## tetragonal Sc-La-Y compound ScLa2Y in I-4m2, tetragonal
r2SCAN+SOC results
remark: doubtful: the average over energy may be far from the value at the Fermi level itself, and can even change the other way
DOS near EF (about ±0.2 eV): 1.815 states/eV per atom

## hexagonal hafnium titanium nitride Hf2TiN in P63/mmc, hexagonal
r²SCAN results
DOS near EF (about ±0.2 eV): 0.786 states/eV per atom

## rhombohedral magnesium carbide Mg5C in R-3m, rhombohedral
r2SCAN+SOC results
DOS near EF (about ±0.2 eV): 0.444 states/eV per atom

## tetragonal La-Ag-Al compound LaAg2Al2 in I4/mmm, tetragonal, -1.5% biaxial strain in the (110) plane
SCAN+rVV10 results
DOS near EF (about ±0.2 eV): 0.543 states/eV per atom
strain-induced change in total energy: 3.239 meV/atom
⟨σ∥⟩ (tension positive): -1.696 GPa

## tetragonal Ta-W-Ti compound Ta4WTi in P4/mmm, tetragonal
LDA results
DOS near EF (about ±0.2 eV): 1.467 states/eV per atom

## orthorhombic V-Rh compound VRh in Cmmm, orthorhombic
vdW-DF2 results
DOS near EF (about ±0.2 eV): 0.882 states/eV per atom
mean carrier speed at the Fermi energy: 2.594 10⁵ m/s

## trigonal tin germanide SnGe5 in P3m1, trigonal, at 4.5 GPa
MS-B86bl results
DOS near EF (about ±0.2 eV): 0.032 states/eV per atom

## cubic Ti-Pt-Al compound Ti6PtAl in Pm-3, cubic
HSE12s results
DOS near EF (about ±0.2 eV): 0.730 states/eV per atom

## orthorhombic Ta-W-Co compound Ta3WCo2 in Fmm2, orthorhombic, +1.5% biaxial strain in the (001) plane
optB86b-vdW results
DOS near EF (about ±0.2 eV): 0.853 states/eV per atom
strain-induced change in total energy: 6.670 meV/atom
⟨σ∥⟩ (tension positive): 4.842 GPa

## Ru2Al3 in I4/mmm
HSE06 results
DOS near EF (about ±0.2 eV): 0.176 states/eV per atom

## α-magnesium
WC results
DOS near EF (about ±0.2 eV): 0.407 states/eV per atom
mean carrier speed at the Fermi energy: 9.189 10⁵ m/s
directionally averaged bare plasma frequency: 7.782 eV
in-plane Drude plasma frequency: 7.585 eV
intraband plasma energy for polarisation parallel to the c axis: 8.162 eV
direction-averaged ρλ: 9.482 10⁻¹⁶ Ω m²

## tetragonal Mg-Hf-Cu compound Mg2Hf3Cu in P4/mmm, tetragonal
LDA results
DOS near EF (about ±0.2 eV): 1.116 states/eV per atom

## tetragonal Pt-Zn compound Pt4Zn in I4/m, tetragonal
MS-PBEl results
DOS near EF (about ±0.2 eV): 1.060 states/eV per atom

## B19 IrW, -2.25% biaxial strain in the (010) plane
r²SCAN results
DOS near EF (about ±0.2 eV): 0.567 states/eV per atom
mean carrier speed at the Fermi energy: 6.101 10⁵ m/s
strain-induced change in total energy: 38.09 meV/atom
⟨σ∥⟩ (tension positive): -18.88 GPa

## rhombohedral Hf-Li-Cu-Zn compound HfLi3CuZn in R3m, rhombohedral
N12 results
DOS near EF (about ±0.2 eV): 0.263 states/eV per atom

## rock-salt LaO in Fm-3m, +1.5% biaxial strain in the (001) plane
r²SCAN results
DOS near EF (about ±0.2 eV): 0.515 states/eV per atom
mean carrier speed at the Fermi energy: 6.940 10⁵ m/s
directionally averaged bare plasma frequency: 6.563 eV
in-plane Drude plasma frequency: 6.529 eV
intraband plasma energy for polarisation parallel to the c axis: 6.630 eV
direction-averaged ρλ: 8.859 10⁻¹⁶ Ω m²

## tetragonal Ta-Ag-Ga compound TaAg2Ga3 in P4mm, tetragonal
AM05+SOC results
remark: doubtful
DOS near EF (about ±0.2 eV): 0.434 states/eV per atom

## tetragonal Au-In compound Au4In3 in I4/mmm, tetragonal
r²SCAN results
DOS near EF (about ±0.2 eV): 0.270 states/eV per atom

## A15 Mo3Al in Pm-3n
mBEEF results
DOS near EF (about ±0.2 eV): 0.438 states/eV per atom

## tetragonal tungsten ruthenium silicide WRu3Si2 in P4/mmm, tetragonal
r²SCAN results
DOS near EF (about ±0.2 eV): 0.332 states/eV per atom
directionally averaged bare plasma frequency: 5.773 eV
in-plane Drude plasma frequency: 6.589 eV
intraband plasma energy for polarisation parallel to the c axis: 3.627 eV
direction-averaged ρλ: 10.97 10⁻¹⁶ Ω m²
ρλ perpendicular to the c-axis: 8.466 10⁻¹⁶ Ω m²

## tetragonal Pt-Rh-Al compound Pt2RhAl in P4/mmm, tetragonal
optPBE-vdW results
DOS near EF (about ±0.2 eV): 0.734 states/eV per atom
mean carrier speed at the Fermi energy: 4.665 10⁵ m/s

## tetragonal Nb-Rh-Al compound NbRh2Al3 in P4/mmm, tetragonal
SCAN results
DOS near EF (about ±0.2 eV): 0.353 states/eV per atom

## tetragonal calcium yttrium antimonide CaYSb in P4/nmm, tetragonal
HSE06 results
DOS near EF (about ±0.2 eV): 0.249 states/eV per atom

## rhombohedral nickel carbide, -1% uniaxial strain along [11-20]
PBEsol results
DOS near EF (about ±0.2 eV): 0.655 states/eV per atom
strain-induced change in total energy: 0.498 meV/atom
uniaxial stress (+ tensile, − compressive): -1.685 GPa

## cubic Cr-Ni compound CrNi3 in Pm-3m, cubic, on the lattice of CrIr3
HSEsol results
remark: doubtful: the cells may be in different spin or electronic states, so their differences needn't come from the stated change
DOS near EF (about ±0.2 eV): 0.996 states/eV per atom
spin polarisation near the Fermi level: -51.73 %
maximum site-projected spin moment: 3.652 μ_B

## D019 GeMn3
WC results
DOS near EF (about ±0.2 eV): 1.466 states/eV per atom
spin polarisation near the Fermi level: -8.28 %
maximum site-projected spin moment: 2.611 μ_B
lab value: ordered moment = 2.2 μB (hexagonal, breathing kagome, for Mn, 10 K, polarized neutron diffraction)

## tetragonal Hf-Bi compound Hf2Bi in I4/mmm, tetragonal
r²SCAN results
DOS near EF (about ±0.2 eV): 0.772 states/eV per atom

## tetragonal dimanganese boride in I4/mcm, tetragonal, +2% biaxial strain in the (100) plane
HSE06 results
DOS near EF (about ±0.2 eV): 0.502 states/eV per atom
strain-induced change in total energy: 13.14 meV/atom
⟨σ∥⟩ (tension positive): 12.27 GPa

## orthorhombic lanthanum aluminum silicide La2AlSi2 in Immm, orthorhombic, on the lattice of La2InSi2
PBEsol results
DOS near EF (about ±0.2 eV): 0.794 states/eV per atom
directionally averaged bare plasma frequency: 3.279 eV
direction-averaged ρλ: 18.21 10⁻¹⁶ Ω m²

## 1T-vanadium diselenide in P-3m1, trigonal, -2% uniaxial strain along [0001]
HSE06+D3(BJ) results
DOS near EF (about ±0.2 eV): 0.221 states/eV per atom
spin polarisation near the Fermi level: 81.99 %
maximum site-projected spin moment: 1.289 μ_B
strain-induced change in total energy: 1.223 meV/atom
uniaxial stress (+ tensile, − compressive): -0.988 GPa

## rhombohedral Ba-Pt-Ni compound BaPt2Ni in R-3m, rhombohedral
HSE06 results
DOS near EF (about ±0.2 eV): 0.409 states/eV per atom
mean carrier speed at the Fermi energy: 6.555 10⁵ m/s

## hexagonal Mn-Pd compound MnPd5 in P-62m, hexagonal, +2.25% shear strain between [1-100] and [11-20]
HSE06 results
remark: not the ground state
DOS near EF (about ±0.2 eV): 0.521 states/eV per atom
spin polarisation near the Fermi level: -59.28 %
maximum site-projected spin moment: 4.496 μ_B
strain-induced change in total energy: 1.186 meV/atom
shear stress τ: 1.110 GPa